First-principles data

r2SCAN run on chalcopyrite AlCuSe₂ (I4̄2d) finished: volume = 21.6 Å³ per atom [experimental value: volume 21.54 Å³/atom (diffraction)]
r2SCAN run on wurtzite-derived Mg₂PN₃ finished: volume = 10.8 Å³ per atom [experimental value: volume 10.87 Å³/atom (diffraction)]
r²SCAN+rVV10 run on rhombohedral BiNaSe₂ (R3̄m) finished: volume = 26.4 Å³ per atom
r2SCAN run on defect stannite ZnGa2Se4 (I-42m) finished: volume = 24.0 Å³ per atom
r2SCAN run on tetragonal Sn₂Ag₂Sr (I4/mmm) finished: volume = 25.7 Å³ per atom [experimental value: volume 25.58 Å³/atom (diffraction)]
r²SCAN+rVV10 run on Ba2SbI (R-3m) finished: volume = 45.2 Å³ per atom
PBEsol run on LaRh5Si2 (Immm) finished: volume = 15.7 Å³ per atom
r2SCAN run on chalcopyrite AlCuS₂ finished: volume = 18.4 Å³ per atom [experimental value: volume 18.57 Å³/atom (diffraction)]
r²SCAN+rVV10 run on rhombohedral InYSe₂ (R3̄m) finished: volume = 28.0 Å³ per atom
r²SCAN+rVV10 run on monoclinic Ga₂AgTe₃I (Cm) finished: volume = 32.5 Å³ per atom
r²SCAN+rVV10 run on rhombohedral BiBa₂Cl (R3̄m) finished: volume = 39.5 Å³ per atom